DFT results

arsenic triselenide (P21/c), atomically thin sheet, 1 layer thick by PBE+D3(BJ) -> ⟨dNN⟩ 2.416 Å, distance between the outermost atomic planes 2.962 Å, a 4.193 Å, b-axis lattice constant 12.06 Å
IrO4W (P-421m), (1 0 0) surface plane, film thickness 4.6 Å by DFT (PBEsol) -> E_surf 1.38 J m-2
HfSi, (100) film, about 14 Å thick by DFT (PBE) -> density of states within about 0.2 eV of the Fermi energy 0.484 states/eV per atom
EuO2Sr (P4/mmm), (1 1 0) surface plane, film thickness 5.1 Å by DFT (PBE) -> largest local spin magnetic moment μ_spin 6.462 μB
ordered W0.5Mo0.5O3 (Pmn21), atomically thin sheet, 1 layer thick by r2SCAN+rVV10 -> harmonic average of the effective mass of holes over crystal directions 1.152 m0
ordered TiSi0.5Ge0.5 (C2/m), (1 0 0) surface plane, film thickness 8.7 Å by DFT (PBEsol) -> ⟨dNN⟩ 2.609 Å, distance between the top and bottom atomic planes of the slab 6.707 Å, closest atom–atom distance 2.594 Å
AsMoSi (P4/nmm), substitutional Sb impurity at the Si site, substitution level 1/8 by DFT (r2SCAN) -> density of states within about 0.4 eV of the Fermi energy 0.504 states/eV per atom
α-As2Te3 (C2/m), sheet, 1 layer by HSE06@PBE -> ionisation energy 4.91 eV
AsGa2N (R3m), substitutional Si impurity at the As site, substitution level 1/7 by DFT (PBEsol) -> a 3.541 Å, c lattice constant 18.21 Å, average nearest-neighbor distance at the 4-coordinate dopant site 2.323 Å, volumetric strain based on volume per atom -0.960 %
ordered ZnS0.5Se0.5 (P63mc), (10-10) surface plane, film thickness 3.4 Å by DFT (PBE) -> ⟨dNN⟩ 2.298 Å, distance between the top and bottom atomic planes of the slab 2.724 Å, closest atom–atom distance 2.259 Å
MoSi6Ti2 (C222), (0 0 1) surface plane, film thickness 12.9 Å by DFT (LDA) (remark: doubtful: it includes the strain energy of another functional's geometry) -> E_surf 2.30 J m-2
Cu2Sb2Sr (P4/nmm), (1 0 0) surface plane, film thickness 11.3 Å by DFT (LDA) (remark: doubtful: it includes the strain energy of another functional's geometry) -> E_surf 0.79 J m-2
baddeleyite (zirconia), (0 1 0) surface plane, film thickness 10.5 Å by DFT (PBE) -> ionisation energy 3.64 eV
CHf3N2 (Immm) by SevenNet-l3i5 (machine-learned potential) -> lowest optical-branch frequency at the BZ center (negative for an imaginary mode) 110.8 1/cm
NbPdS6Ta (Cm), neutral Nb self-interstitial, cell size N_atoms = 27 by PBE+D3(BJ) -> density of states within about 0.4 eV of the Fermi energy 0.311 states/eV per atom
GaInO6Sc2 (R3) by MS2 (remark: doubtful: it includes the strain energy of another functional's geometry) -> enthalpy of formation -2.77 eV atom⁻¹
CaCd2C3N6 (C2/m), (010) surface, 10.7 Å film by PBE0@PBE -> ionisation energy 6.50 eV
scheelite-type calcium tungstate, (0 0 1) surface plane, film thickness 11.5 Å by DFT (PBEsol) -> ionisation energy 7.44 eV
CGeSi2 (P3m1), substitutional Ga impurity at the Si site (next to 4 C), 6.25% Ga doping by PBE+D3(BJ) (remark: doubtful) -> density of states within about 0.4 eV of the Fermi energy 0.115 states/eV per atom
ordered Hf0.5Ti0.5Si (P21/m), (1 1 0) surface plane, film thickness 15.1 Å by PW91 -> density of states within about 0.2 eV of the Fermi energy 0.570 states/eV per atom
wurtzite InN (P63mc), As substituting for N, 1 in 18 by PBE+D3(BJ) -> calculated ε(lowest unoccupied) − ε(highest occupied) 0.000 eV
bismuth telluride (R-3m), atomically thin sheet, 2 monolayers by PBE+D3(BJ) -> electron effective mass 0.08 m0
NiAs-type PtSn (P63/mmc), (10-10) surface plane, film thickness 14.3 Å by DFT (PBEsol) -> density of states within about 0.2 eV of the Fermi energy 0.440 states/eV per atom
GeHfO8TiZr (P2) by r2SCAN+D3(BJ) -> enthalpy of formation -3.11 eV atom⁻¹
bismuth-I, (11-20) surface plane, film thickness 18.1 Å by MACE-MPA-0 (machine-learned potential) -> E_surf 0.31 J m-2 [experiment: Bi (phase not stated): mean surface energy 0.521 J/m² (512 K, in vacuum or argon)]
AlAs3GaIn (P3m1), (11-20) surface plane, film thickness 8.2 Å by PBEsol+D3 -> ionisation energy 5.13 eV
wurtzite gallium phosphide, (11-20) surface plane, film thickness 3.9 Å by HSE06@PBE -> calculated smallest valence-to-conduction band gap at the same k-point 2.793 eV [experiment: GaP (P63mc): band gap 2.19 eV (nanostructure, film, 10 K, photoluminescence excitation)]
NbSSe, atomically thin sheet by DFT (PBE) (remark: doubtful) -> density of states within about 0.4 eV of the Fermi energy 0.686 states/eV per atom
Mn2CdSi (P4/mmm), (110) surface, 7.7 Å film by DFT (LDA) -> work function φ 4.53 eV
alpha-cristobalite SiO2 (P43212), (100) surface, 7.6 Å film by DFT (PBE) (remark: doubtful: it includes the strain energy of another functional's geometry) -> E_surf 0.56 J m-2 [experiment: SiO2 (phase not stated): mean surface energy 0.3 J/m²]
CrSb2Ti (P-3m1) by PET-OMat-S (machine-learned potential) -> enthalpy of formation -0.16 eV atom⁻¹
SrAg2 (Imma), neutral Ag vacancy, 24-atom cell, Ag-rich by DFT (PBE) -> defect formation energy 0.73 eV